DFT results

Task: estimate the PBE+U result for pyrophanite (TiMnO3).
Answer: directional harmonic mean hole mass ⟨1/m_h*⟩⁻¹ 2.692 m_0 and maximum spin magnetic moment on a single atom 4.454 Bohr magnetons
Experimentally, it has an ordered moment of 4.529 μB (for Mn, 5 K, neutron powder diffraction).

Q: What does PET-OMAD-S (machine-learned potential) give for ZnSiN2 (space group R3m, #160) (-1.5% (10-10) biaxial strain)?
A: The mean atomic volume is 10.3 Å^3/atom.

Q: What does GGA-PBE give for Mg2SrAs2 (space group P-3m1, #164) (keeping the CaMg2As2 lattice)?
A: The total (electronic + ionic) dielectric constant is 13.9.

Q: What does rev-vdW-DF2 give for NiCl2 (space group P-3m1)?
A: The mass density is 3.709 g/cm3, the average nearest-neighbour interatomic distance is 2.384 angstrom, the cell parameter a is 3.451 angstrom, the c is 5.625 angstrom and the shortest Ni nearest-neighbor distance is 2.384 angstrom.
Experimentally, NiCl2 (R-3m) has a density of 3.55 g/cm³.

Q: What does GW (G0W0@PBE) give for 3C-SiC (space group F-43m, #216) (uniaxial ε_[110] = +3.6%, ε_⊥ = 0)?
A: The calculated band gap is 1.94 eV.
Experimentally, unstrained SiC (β (cubic, 3C), F-43m) has a band gap of 2.3 eV.

Q: What does PET-OMat-S (machine-learned potential) give for TaTi5C4 (space group P3m1, #156)?
A: The frequency of the lowest Γ-point optical mode (negative values denote imaginary frequencies) is -51.17 1/cm.

Task: estimate the PBE+D3 result for S (space group P3121, #152) (remark: without LO-TO splitting).
Answer: highest phonon wavenumber at q = 0 (without LO–TO splitting) 472 1/cm
In the lab, S (orthorhombic (rhombic), Fddd) shows a highest zone-centre phonon of 477 cm⁻¹ (100 K, Raman-active Ag internal mode, Raman scattering).

Task: estimate the PW91 result for rhombohedral TiBaO3 (space group R3m, #160) (uniaxial strain ε = -1.5% along [0001]).
Answer: calculated band gap 2.41 eV
As measured, unstrained TiBaO3 (P4mm) has a band gap of 3.25 eV.

Task: estimate the GGA-PBEsol result for zinc-blende AlP (space group F-43m) (-4.5% uniaxial strain along [110]).
Answer: mass density 2.409 g/cm3, average nearest-neighbour interatomic distance 2.340 angstrom, minimum distance from Al to its nearest neighbors 2.340 angstrom, maximum first-shell Al–neighbour separation r_max 2.364 angstrom and avg. transverse strain ε_T 1.140 %
As measured, unstrained AlP (zincblende, F-43m) has a density of 2.401 g/cm³.

Q: What does r²SCAN give for WNi (space group P4/mmm) (+1.6% biaxial strain in the (001) plane, other dimensions held)?
A: The calculated band gap is 0.00 eV.

Q: What does PBE+D3(BJ) give for AlOCl (space group Pmmn, #59) (uniaxial ε_[100] = +2%, ε_⊥ = 0)?
A: The average nearest-neighbour interatomic distance is 2.018 angstrom, the minimum distance from O to its nearest neighbors is 1.870 angstrom and the maximum first-shell O–neighbour separation r_max is 2.015 angstrom.

Q: What does HSE give for α-V2O5?
A: The calculated minimum direct energy gap is 3.558 eV.
In experiments on it, the smallest direct gap is 2.3 eV (powder, diffuse reflectance).

Task: estimate the PET-OMAD-S (machine-learned potential) result for InAl2As2Sb (space group Imm2).
Answer: mean atomic volume 26.4 Å^3/atom

Q: What does optB88-vdW give for a nanosheet of ReVS4 (uniaxial strain of +1.5% parallel to the shortest primitive vector)?
A: The E_vac − E_VBM is 5.63 eV.

Task: estimate the GGA-PBEsol result for Al2GaN3 (space group P3m1, #156) (uniaxial strain ε = +2% along [0001]).
Answer: m_e* 0.24 m_0

Task: estimate the GGA-PBEsol result for GaTi6As (space group P-6m2, #187) (+2% (0001) biaxial strain).
Answer: mean atomic volume 15.9 Å^3/atom

Q: What does GGA-PBE give for SnMg4SiO8 (space group F-43m, #216)?
A: The mean atomic volume is 10.9 Å^3/atom.

Task: estimate the PBE+U result for VPb2O4 (space group P42/mbc, #135).
Answer: cell parameter a 8.679 angstrom and c 6.199 angstrom

Q: What does GGA-PBEsol give for Zn4CuAs3 (space group P-6m2, #187)?
A: The electronic density of states near the Fermi level (within about 0.2 eV) is 0.294 states/eV per atom.

Task: estimate the r²SCAN result for In7Cu2Ag2Au (space group P2, #3).
Answer: cell parameter a 5.366 angstrom, cell length b 9.609 angstrom, c 5.445 angstrom, mass density 9.048 g/cm3, average nearest-neighbour interatomic distance 2.801 angstrom and conventional unit cell angle β 118.6 degrees

Q: What does GGA-PBE give for Cd2Ni4Si7 (space group C2/m, #12)?
A: The net magnetization is 0.00 μB per atom.

Task: estimate the GGA-PBEsol result for SnGeSi4 (space group Imm2) (-1.5% biaxial strain in the (001) plane).
Answer: strain energy E_s 4.560 meV atom⁻¹ and average in-plane normal stress (+ tensile, − compressive) -2.157 GPa

Q: What does DFT-LDA give for Al2ZnNiBe2 (space group Pm, #6)?
A: The calculated band gap is 0.00 eV.

Task: estimate the PBEsol+U result for ZrHfSr2O6 (space group I4/m, #87) (keeping the Sr2HfTiO6 lattice).
Answer: calculated band gap 4.03 eV

Task: estimate the HSE result for Hg2ZnS2Se (space group P3m1).
Answer: calculated minimum direct energy gap 0.444 eV

Task: estimate the HSE06@PBE result for a sheet of ZrSSe (+1% biaxial strain in its plane) (remark: doubtful).
Answer: E_vac − E_VBM 6.34 eV

Q: What does PBE+D2 give for GeSi13 (space group R3m)?
A: The directional harmonic mean hole mass ⟨1/m_h*⟩⁻¹ is 0.221 m_0.

Q: What does HSE06@PBE give for CdBaN2C2S2Cl2 (space group Pm, #6)?
A: The calculated band gap is 3.60 eV.

Q: What does GGA-PBEsol give for HfGeSi2O8 (space group I-4m2, #119) (-1% (110) biaxial strain)?
A: The cell parameter a is 6.365 angstrom, the c is 5.934 angstrom, the mass density is 6.015 g/cm3, the average nearest-neighbour interatomic distance is 1.695 angstrom, the minimum distance from O to its nearest neighbors is 1.617 angstrom and the maximum first-shell O–neighbour separation r_max is 1.645 angstrom.

Q: What does optB88-vdW give for MnBi2S4 (space group R-3m)?
A: The calculated band gap is 0.86 eV.

Task: estimate the GGA-PBE result for In3PAsSb (space group P3m1, #156).
Answer: E_form -0.18 eV atom⁻¹

Q: What does HSE03 give for a nanosheet of GaSe?
A: The calculated band gap is 2.52 eV.